Q: What does HSE06@PBE give for NaCl-type caesium fluoride?
A: The calculated band gap is 7.39 eV.
In the lab, it shows a band gap of 9.9 eV.

Q: What does HSE06@PBE give for AlBP2 [R3m] (+1.6% uniaxial strain along [0001], other dimensions held)?
A: The calculated band gap is 1.12 eV.

Q: What does GW (G0W0 from PBE) give for zinc-blende ZnS [F-43m]?
A: The calculated band gap is 3.37 eV.
In the lab, it shows a band gap of 3.66 eV (zincblende, 300 K).

Task: estimate the GW (G0W0 from PBE) result for cubic perovskite barium lithium fluoride (under 6 GPa).
Answer: calculated band gap 9.97 eV
Experimentally, LiBaF3 (Pm-3m) at ambient pressure has an optical gap of 10.08 eV (single crystal, VUV absorption edge).

Task: estimate the DFT (r2SCAN) result for Cu [Fm-3m] (-2.25% biaxial strain in the (001) plane).
Answer: calculated band gap 0.00 eV
In experiments on unstrained Cu (Fm-3m), the band gap is 0 eV (a metal, no gap).

Q: What does WC give for w-boron nitride [P6$_{3}$mc]?
A: The calculated band gap is 5.01 eV.
In experiments on BN (phase not stated), the band gap is 6.4 eV (300 K, indirect).

Task: estimate the DFT-PBE result for zinc-blende magnesium selenide [F-43m].
Answer: calculated band gap 2.54 eV
In the lab, it shows a band gap of 4.05 eV (zinc blende, 300 K).

Task: estimate the DFT (LDA) result for mercuric hydride (HgH$_{2}$) [P4$_{2}$/mnm].
Answer: calculated band gap 1.13 eV

Q: What does GW (G0W0 from PBE) give for CaMgS$_{2}$ [P4/mmm]?
A: The calculated band gap is 3.48 eV.

Q: What does DFT (LDA) give for Ru$_{2}$GeTa [P4/mmm]?
A: The calculated band gap is 0.00 eV.

Task: estimate the HSE06@PBE result for NaCl-type calcium monosulfide ([001] axis strained by +2.4%, remaining dimensions unchanged).
Answer: calculated band gap 3.55 eV
Measurements on unstrained CaS (Fm-3m) find a band gap of 4.4 eV (indirect).

Task: estimate the optB86b-vdW result for BeCdSSe [P3m1] (-2.25% equibiaxial strain in (0001)).
Answer: calculated band gap 0.63 eV

Task: estimate the DFT-PBE result for indium monophosphide (InP) (under 2 GPa).
Answer: calculated band gap 0.83 eV
Measurements on InP (sphalerite, F-43m) at ambient pressure find a band gap of 1.3 eV.

Q: What does GW (G0W0 from PBE) give for B1 lithium chloride?
A: The calculated band gap is 8.96 eV.
As measured, LiCl (Fm-3m) has a band gap of 9.5 eV (NaCl structure, approximate value).

Task: estimate the DFT-PBE result for layered hexagonal MgMoN$_{2}$ (+2% (0001) biaxial strain, out-of-plane dimension fixed).
Answer: calculated band gap 0.42 eV

Q: What does DFT-PBE give for Zr$_{2}$VCN$_{2}$ [I4mm] (remark: doubtful)?
A: The calculated band gap is 0.00 eV.

Q: What does DFT-PBEsol give for ordered YAs$_{0.75}$P$_{0.25}$ [Pm-3m]?
A: The calculated band gap is 0.00 eV.

Task: estimate the DFT (LDA) result for anatase titanium(IV) oxide [I4$_{1}$/amd] (under 4.5 GPa).
Answer: calculated band gap 1.99 eV
In the lab, TiO2 (anatase, I41/amd) at ambient pressure shows a band gap of 3.2 eV.

Task: estimate the LAK result for cadmium(II) telluride (CdTe) (+2% equibiaxial strain in (001)).
Answer: calculated band gap 0.97 eV
In experiments on unstrained CdTe (cubic, F-43m), the band gap is 1.44 eV (direct).

Q: What does DFT (LDA) give for magnesium germanium nitride (MgGeN$_{2}$) [R3m]?
A: The calculated band gap is 0.29 eV.
Experiment gives MgGeN2 (Pna21) a band gap of 4.28 eV (film, optical transmittance).

Task: estimate the HSEsol result for orthorhombic silicon(IV) sulfide ([100] axis strained by +3.6%, remaining dimensions unchanged).
Answer: calculated band gap 3.75 eV

Q: What does DFT-PBEsol give for NaTaAs$_{2}$ [R-3m] (remark: doubtful: it relaxed to a cell whose proportions differ from the given one's by over 8%)?
A: The calculated band gap is 0.00 eV.

Q: What does hybrid DFT (HSE06) give for ZnMg$_{2}$N$_{2}$ [P-3m1]?
A: The calculated band gap is 1.90 eV.

Task: estimate the HSE06@PBE result for potassium bromoplatinite (K$_{2}$PtBr$_{4}$) [P4/mmm].
Answer: calculated band gap 2.74 eV

Q: What does HSE06@PBE give for SnHfO$_{4}$ [Cmmm]?
A: The calculated band gap is 4.17 eV.

Q: What does DFT (LDA) give for cubic double perovskite barium magnesium tungstate (under 10 GPa)?
A: The calculated band gap is 2.88 eV.

Task: estimate the HSE06@PBE result for YGaN$_{2}$ [P3m1] (-2.25% equibiaxial strain in (11-20)).
Answer: calculated band gap 1.87 eV

Q: What does hybrid DFT (HSE06) give for KCdP [P4/nmm]?
A: The calculated band gap is 1.30 eV.

Task: estimate the HSE06@PBE result for 3C-SiC [F-43m].
Answer: calculated band gap 2.27 eV
Experimentally, it has a band gap of 2.2 eV (3C, 298 K).

Q: What does RPBE give for delta′-niobium(III) nitride [P6$_{3}$/mmc] (under 4 GPa)?
A: The calculated band gap is 0.00 eV.
Experimentally, NbN (phase not stated) at ambient pressure has a band gap of 0 eV (a metal, no gap).

Task: estimate the HSE06@PBE result for aluminium nitride (AlN) (under 5 GPa).
Answer: calculated band gap 5.77 eV
Experimentally, AlN (wurtzite, P63mc) at ambient pressure has a band gap of 6.2 eV (300 K, direct).

Task: estimate the GW (G0W0 from PBEsol) result for rock-salt lead monoselenide [Fm-3m].
Answer: calculated band gap 0.59 eV
In experiments on it, the band gap is 0.27 eV (halite).